Calculated properties

| Compound | Symmetry | System | experiment | Theory | Remark | Calculated band gap [eV] |
|---|---|---|---|---|---|---|
| θ-TaN | P-6m2 | -1.5% isotropic strain within the (0001) plane | unstrained TaN (ε, hexagonal B35): band gap = 0 eV (a metal, no gap) | LDA | - | 0.00 |
| Ga4SbAs3 | P-43m | - | GaAs0.75Sb0.25 (alloy, F-43m): band gap = 1.08 eV (film, 300 K, photoemission) | LDA | doubtful: so small a gap may close between the k-points | 0.06 |
| cubic BaZrO3 | - | ε_[001] = +1.5%, uniaxial | unstrained BaZrO3 (cubic perovskite, Pm-3m): band gap = 5.3 eV | PBEsol | - | 2.96 |
| K5NaSe3 | P-62m | at 1.5 GPa | - | HSE06@PBE | - | 1.98 |
| Hf1 S2 | I-42d | - | Hf1 S2 (P-3m1): band gap = 2.0 eV (indirect) | PBE | - | 1.94 |
| rutile VO2 | - | -1.2% isotropic strain within the (001) plane | unstrained VO2 (monoclinic M1, P21/c): band gap = 0.6 eV | rev-vdW-DF2 | - | 0.00 |
| TaNbW2 | P2/m | +2% biaxial strain in the (001) plane | - | PBEsol | - | 0.00 |
| ordered NiGe0.5Si0.5 | P21/m | external pressure of 2.5 GPa | - | PBE | - | 0.00 |
| BaSrO2 | P4/mmm | - | - | HSE06@PBE | - | 3.84 |
| Al1 Ga1 In1 P3 | P3m1 | using the InGaAlAs3 cell parameters | - | LDA | - | 0.55 |
| O6 Pb2 Ti1 Zr1 | P4mm | - | - | HSE06 | - | 3.07 |
| alpha-cristobalite SiO2 | P41212 | - | SiO2 (amorphous, fused silica): band gap = 9.0 eV (298 K) | PBEsol | - | 5.58 |